Computed values

PBE+D3(BJ) gives TiPt<sub>3</sub>SSe<sub>7</sub> in Pm, monoclinic a mean bond length between the Ti site and its 6 nearest neighbours of 2.573 Å.
rev-vdW-DF2 gives ScGe<sub>2</sub>SbTe<sub>5</sub> in P3m1, trigonal (at 6 GPa) a volume change of -10.16 %.
SCAN gives ZrTiC2 in Pmmn a DOS within ~0.2 eV of E<sub>F</sub> of 0.137 states/eV per atom.
vdW-DF gives LaSbN2I2 in Pmm2 (at 1 GPa) a volume of 29.5 Å^3/atom.
PBEsol gives K2TaBiO6 in P4/mmm an incompressibility of 130 GPa.
PBE gives Zn2SSe in P3m1 (+1.5% uniaxial strain along [11-20]) a lattice constant a of 3.946 Å, a lattice constant c of 6.467 Å, a crystal density of 4.558 g/cc, a mean NN distance of 2.392 Å, a shortest Zn–neighbor distance in the first coordination shell of 2.362 Å and a distance from Zn to its farthest first-shell neighbor of 2.489 Å.
PBEsol gives potassium lithium telluride (KLiTe) in P4/nmm, tetragonal (+3% biaxial strain in the (001) plane) (remark: doubtful) a hole effective mass (harmonic mean over directions) of 0.626 m_e.
HSE06@PBE predicts that calcium gallium tantalum oxide (Ca<sub>2</sub>GaTaO<sub>6</sub>) in I4/m, tetragonal (on the lattice of Sr2GaTaO6) has a computed E<sub>g</sub> (direct) of 5.791 eV.
GFN1-xTB (tight binding) gives NbWSSe<sub>3</sub> in P3m1, trigonal (+2% biaxial strain in the (0001) plane) (remark: doubtful: it relaxed to a cell whose proportions differ from the given one's by over 8%) a volume of 18.5 Å^3/atom.
PBEsol gives NiSc intermetallic in Pm-3m, cubic (+3% biaxial strain in the (001) plane, other dimensions held) a frequency of the lowest Γ-point optical mode (negative values denote imaginary frequencies) of 174.3 cm-1.
rev-vdW-DF2 predicts that CoPS3 in C2/m has a DOS within ~0.2 eV of E<sub>F</sub> of 0.411 states/eV per atom.
EAM (force field) gives B2 AuMg in Pm-3m, cubic (+3.6% uniaxial strain along [001]) a volume of 19.0 Å^3/atom. As measured, unstrained AuMg (Pm-3m) has a volume of 17.48 Å³/atom (diffraction).
HSE06 gives a nanosheet of Pb<sub>2</sub>Sn<sub>2</sub>I<sub>7</sub>Br (+2% biaxial strain in its plane) a valence band maximum below the vacuum level of 6.74 eV.
PBE predicts that ScN in P63/mmc (started as P-3m1) has a crystal density of 4.224 g/cc, a mean NN distance of 2.265 Å, a lattice constant a of 3.134 Å, a lattice constant c of 5.451 Å and a shortest distance between scandium and a neighbouring atom of 2.265 Å. Experiment gives ScN (Fm-3m) a density of 4.2 g/cm³.
PBEsol gives Cd2HgS3 in Imm2 (-0.75% biaxial strain in the (001) plane) a lattice constant a of 4.104 Å, a lattice parameter b of 12.30 Å, a lattice constant c of 5.900 Å, a crystal density of 5.818 g/cc, a mean NN distance of 2.522 Å and a shortest Cd–neighbor distance in the first coordination shell of 2.518 Å.
PET-OMat-S (machine-learned potential) predicts that Cr<sub>3</sub>In<sub>2</sub> intermetallic in R-3m, rhombohedral has a stiffness matrix element C11 of 97.96 GPa, a stiffness matrix element C12 of 140.1 GPa, a stiffness matrix element C13 of 72.54 GPa, a stiffness matrix element C33 of 191.9 GPa and a stiffness matrix element C44 of 28.34 GPa.
revTPSS predicts that PbSnSTe in P4/mmm, tetragonal (at 1 GPa) has a volume of 29.0 Å^3/atom.
r2SCAN gives cadmium mercury zinc selenide (Cd<sub>3</sub>Hg<sub>3</sub>Zn<sub>2</sub>Se<sub>8</sub>) in Cmm2, orthorhombic (+2.4% biaxial strain in the (001) plane) an E<sub>strained</sub> − E<sub>unstrained</sub> of 4.492 meV per atom and an average in-plane stress (tensile positive) of 1.076 GPa.
PBEsol gives indium scandium nitride (InScN<sub>2</sub>) in P4/mmm, tetragonal an electron effective mass of 0.11 m_e.
r2SCAN gives barium indium oxide in Ima2, orthorhombic a lattice constant a of 16.71 Å, a lattice parameter b of 6.145 Å, a lattice constant c of 5.989 Å, a crystal density of 6.311 g/cc and a mean NN distance of 2.218 Å. As measured, it has a = 16.754, b = 6.105, c = 5.973 Å (diffraction, on the paper's own axes).
r2SCAN gives MoP in P-6m2 (-3% biaxial strain in the (10-10) plane) a frequency of the lowest Γ-point optical mode (negative values denote imaginary frequencies) of 423.4 cm-1.
PBEsol predicts that In<sub>6</sub>AlP<sub>3</sub>Sb<sub>4</sub> in R3m, rhombohedral (at 1.5 GPa) has a volume of 28.9 Å^3/atom.
PBE predicts that PbHgSSe in R3m, rhombohedral has a frequency of the lowest Γ-point optical mode (negative values denote imaginary frequencies) of 10.87 cm-1.
HSE06 predicts that a nanosheet of ScSbTe<sub>3</sub> has an E<sub>vac</sub> − E<sub>CBM</sub> of 4.66 eV.
PBE gives MgCdZn2O4 in Cm an E<sub>form</sub> of -1.61 eV/atom.
PBE+D3(BJ) predicts that Al2NP in P-6m2 has a volume of 15.9 Å^3/atom.
PBEsol gives cadmium metastannate in Cm, monoclinic a volume of 12.5 Å^3/atom.
r2SCAN gives scandium ruthenium palladium carbide (Sc<sub>2</sub>Ru<sub>3</sub>Pd<sub>3</sub>C<sub>2</sub>) in P-4m2, tetragonal a volume of 13.8 Å^3/atom.
PBEsol gives Ge<sub>3</sub>Se<sub>2</sub>Te in Immm, orthorhombic an E<sub>form</sub> of -0.17 eV/atom.
PBEsol gives tin germanide (SnGe<sub>3</sub>) in P-4m2, tetragonal an E<sub>form</sub> of 0.04 eV/atom.
LDA predicts that zinc-blende hafnium(IV) carbide has an E<sub>form</sub> of -0.27 eV/atom. Experiment gives HfC (fcc metal sublattice, Fm-3m) a formation enthalpy of -1.08 eV/atom (298 K).
r2SCAN gives Cr3Si-type trimolybdenum silicide (remark: doubtful) a density of states at the Fermi level of 0.475 states/eV per atom.